{"compound": "γ′-TiNi3", "method": "DFT (r2SCAN)", "cell volume per atom [Å3/atom]": 11, "observed": "TiNi3 (P63/mmc): volume = 11.67 Å³/atom (diffraction)"}
{"compound": "InZr2SbTe2", "space_group": "P-4m2", "method": "DFT (r2SCAN)", "cell volume per atom [Å3/atom]": 25}
{"compound": "B6 Ta1 Ti1 V1", "space_group": "P-6m2, No. 187", "method": "DFT (r2SCAN)", "cell volume per atom [Å3/atom]": 9}
{"compound": "Mg2NiO4", "space_group": "P4122", "method": "DFT (r2SCAN)", "cell volume per atom [Å3/atom]": 10}
{"compound": "Al7 Re20 Zn3", "space_group": "P4/mmm, No. 123", "method": "DFT (r2SCAN)", "cell volume per atom [Å3/atom]": 14}
{"compound": "ordered In0.8Ga0.2N", "space_group": "Cmc2_1, No. 36", "method": "DFT (r2SCAN)", "cell volume per atom [Å3/atom]": 15}
{"compound": "Ga2 Mo4 N1", "space_group": "P4/mmm, No. 123", "method": "DFT (r2SCAN)", "cell volume per atom [Å3/atom]": 14}
{"compound": "NaSi2N3", "space_group": "P31", "method": "DFT (r2SCAN)", "cell volume per atom [Å3/atom]": 10, "observed": "NaSi2N3 (Cmc21): volume = 10.59 Å³/atom (293 K, diffraction)"}
{"compound": "Ba2 Cu1 O3", "space_group": "Immm, No. 71", "method": "r2SCAN+U", "cell volume per atom [Å3/atom]": 17}
{"compound": "Co1 Ge2 Hf6", "space_group": "P-62m, No. 189", "method": "DFT (r2SCAN)", "cell volume per atom [Å3/atom]": 19}
{"compound": "Co3 H1 Si6", "space_group": "P-3m1, No. 164", "method": "DFT (r2SCAN)", "cell volume per atom [Å3/atom]": 12}
{"compound": "O13 Zr12", "space_group": "Amm2, No. 38", "method": "DFT (r2SCAN)", "cell volume per atom [Å3/atom]": 13}